{"compound": "Nb4Ti", "space_group": "I4/m", "method": "PBEsol", "mean atomic volume [A^3/atom]": 17.3}
{"compound": "2H-NiSrO3", "method": "PET-OMat-S+D3(BJ) (machine-learned potential)", "mean atomic volume [A^3/atom]": 11.9}
{"compound": "ZrPtSi", "space_group": "Pnma", "system": "+1.2% uniaxial strain along [100]", "method": "optPBE-vdW", "mean atomic volume [A^3/atom]": 16.8, "observed": "unstrained ZrPtSi (Pnma): volume = 16.17 Å³/atom (295 K, diffraction)"}
{"compound": "C14H14N4O6", "space_group": "P-1", "method": "rVV10", "mean atomic volume [A^3/atom]": 8.8, "observed": "volume = 9.58 Å³/atom (150 K, diffraction)"}